Calculated properties

Compound & Symmetry & Case & Method & Remark & Result & experiment \\
\hline
hexagonal InGaO3 & P63/mmc & - & GGA-PBEsol & - & a-axis length 3.329 angstrom; c lattice constant 12.06 angstrom; mass density 6.672 g/cm³; mean nearest-neighbour distance 1.992 angstrom; smallest interatomic separation 1.922 angstrom & a = 3.31, c = 12.039 Å (diffraction) \\
trigonal NiCuAl$_4$ & P3m1, no. 156 & Ge substitutional on Al (next to 3 Ni), 1 in every 16 substituted & r²SCAN & - & density of states within about 0.4 eV of the Fermi energy 0.351 states/eV per atom & - \\
monoclinic GaAl$_3$O$_6$ & Pm, no. 6 & - & MACE-MPA-0 (machine-learned potential) & - & mean atomic volume 9.7 Å³/atom & - \\
HfZrN$_2$Cl$_2$ & - & sheet & LDA & - & electron affinity χ 4.81 eV & - \\
monoclinic MgSc$_2$GeO$_6$ & P2$_1$/c, no. 14 & F substitutional on O (site 1 of 3), 1 in every 24 substituted & r²SCAN & - & total spin magnetic moment of the cell 1 μ_B; maximum local spin moment 0.125 μ_B & - \\
Ir2Al9 & P21/c & (001) surface, 13.1 Å film & r²SCAN & - & density of states at the Fermi level 0.312 states/eV per atom & - \\
AlGa$_5$Se$_3$S$_3$ & - & neutral Se-on-Ga antisite defect (next to 1 Al, 2 S and 1 Se) in a sheet, pure-element reservoirs, 36-atom supercell & r²SCAN & doubtful: it includes the strain energy of another functional's geometry & ΔE$_f$ 2.09 eV & - \\
trigonal HfSiC$_2$ & P3m1, no. 156 & - & GGA-PBEsol & - & formation energy -0.09 eV atom⁻¹ & - \\
rhombohedral Zr$_2$Fe$_2$AsI & R3m, no. 160 & S substitutional on As, 1 in every 4 substituted & GGA-PBE & - & a-axis length 4.218 angstrom; c lattice constant 20.88 angstrom; average distance from the impurity site to the 10 nearest atoms 2.760 angstrom; change in average atomic volume 0.038 % & - \\
hexagonal Mn$_3$Pt & P6$_3$/mmc, no. 194 & - & MACE-MPA-0 (machine-learned potential) & - & mean atomic volume 13.5 Å³/atom & Mn3Pt (Pm-3m): volume = 14.08 Å³/atom (diffraction) \\
Pt2NiCu9 & P4/mmm & Mn substituting for Cu (site 1 of 4), 5.56% Mn & GGA-PBE & - & density of states within about 0.4 eV of the Fermi energy 0.404 states/eV per atom; DOS spin polarization near E$_F$ -1.99 %; total spin magnetic moment of the cell 4.307 μ_B; maximum local spin moment 3.577 μ_B & - \\
Ni4AuCuSn2 & R-3m & - & r²SCAN & - & density of states within about 0.4 eV of the Fermi energy 0.516 states/eV per atom & - \\